Computed values

* ZnTe (space group P63/mmc), at 6 GPa: PET-OMAD-S (machine-learned potential) volume per atom 24.9 Å^3/atom; vs experimental value: ZnTe (F-43m) at ambient pressure: volume 28.22 Å³/atom (diffraction)
* CB4Cl6O (space group R3m), +4.5% shear strain between [11-20] and [0001]: DFT-LDA (remark: doubtful: the result may have an error that comes from the set-up or the analysis) electron effective mass m* 1.93 m0
* RhFe3Si4 (space group R3): HSE12s (remark: doubtful) volume per atom 12.7 Å^3/atom
* Al4In2N3As3 (space group P3m1), +4.5% shear strain between [0001] and [1-100]: r²SCAN computed band gap E_g 0.00 eV
* BF2 (space group P21/c), at 2 GPa: HSE06+D3 lattice constant a 4.520 Å, b lattice parameter 6.452 Å, c-axis length 5.949 Å, mass density 2.274 g cm⁻³, ⟨d_NN⟩ 1.322 Å, shortest bond length from B to its first coordination sphere 1.319 Å; vs experimental value: BF2 (P21/c): a = 4.826 Å (single crystal, single-crystal X-ray diffraction, on the paper's own axes); BF2 (monoclinic, P21/c) at ambient pressure: density 1.92 g/cm³ (calculated from crystal structure)
* AuMgSb (space group F-43m), -1% biaxial strain in the (001) plane: HSEsol computed band gap E_g 0.00 eV
* SnNiMn2 (space group P4/mmm): GGA-PBEsol computed band gap E_g 0.00 eV
* ZnTiF6 (zinc fluorotitanate) (space group R-3): r²SCAN (remark: doubtful) electron effective mass m* 5.71 m0
* FeCo (space group R-3m): GGA-PBEsol ⟨v_F⟩ 2.620 10⁵ m/s, highest spin magnetic moment among all atomic sites 2.278 μ_B, relative energy E_rel (reference: C2/m structure) -11.81 meV atom⁻¹; vs experimental value: FeCo (Pm-3m): ordered moment 2.9 μB (for Fe)
* V3CuO8 (space group C2/m), -1% biaxial strain in the (010) plane: r²SCAN+D3(BJ) highest spin magnetic moment among all atomic sites 0.836 μ_B
* AgLiB2S4 (space group I-4): HSE12 computed band gap E_g 3.35 eV
* Ba2HgSbBi (space group Cmc21), +1.5% biaxial strain in the (001) plane: r²SCAN strain-induced change in total energy 2.638 meV atom⁻¹, avg. in-plane stress (+ = tension) 0.754 GPa
* PtSnHfSe6 (space group P3m1): DFT-LDA (remark: doubtful: the gap is so narrow that the bands may be crossed or inverted) computed min. direct gap 1.010 eV
* CdAg3KC6N6 (space group P312): MACE-MPA-0 (machine-learned potential) (remark: doubtful: it relaxed to a cell whose proportions differ from the given one's by over 8%) lowest q = 0 optical phonon frequency ν_opt (minus sign if imaginary) 35.07 cm-1
* MnFe8Pt3 (space group P2/m): r²SCAN (remark: not the ground state; doubtful: it relaxed to a cell whose proportions differ from the given one's by over 8%) lowest q = 0 optical phonon frequency ν_opt (minus sign if imaginary) 60.31 cm-1
* NiMo2W2 (space group P1): PET-OMat-S (machine-learned potential) bulk modulus B 241 GPa
* GaSc2YN4 (space group Cm), on the lattice of YSc2InN4: HSE computed band gap E_g 1.75 eV
* Ni4SnS4 (space group I-42m): PET-OMat-S (machine-learned potential) lowest q = 0 optical phonon frequency ν_opt (minus sign if imaginary) 20.75 cm-1
* La3MgO (space group Pm-3m), at 2 GPa: r²SCAN lattice constant a 5.068 Å, mass density 5.831 g cm⁻³, ⟨d_NN⟩ 2.744 Å, shortest bond length from O to its first coordination sphere 2.534 Å, distance from oxygen to the furthest atom in its first coordination sphere 2.534 Å, ΔV/V -3.188 %
* EuB6 (europium hexaboride) (space group Pm-3m): GGA-PBEsol bulk modulus B 160 GPa; vs experimental value: bulk modulus 157 GPa (single crystal, 298 K, X-ray compression)
* Gd3Cd7 (space group Cmmm): MACE-MPA-0 (machine-learned potential) lowest q = 0 optical phonon frequency ν_opt (minus sign if imaginary) 47.86 cm-1
* Sn2CuAu2Ni3 (space group Pm), +2.4% uniaxial strain along [100], other dimensions held: optPBE-vdW density of states within about 0.2 eV of the Fermi energy 0.573 states/eV per atom
* NiRbO6I (space group P312): HSE onset energy of strong light absorption (abs. coeff. 10/μm) 3.286 eV, real refractive index (589 nm) 2.114, extinction coefficient k at 193 nm 1.040
* Mg4Ca4Si3Ge (space group I4mm), +1% biaxial strain in the (001) plane: GGA-PBEsol volume per atom 23.2 Å^3/atom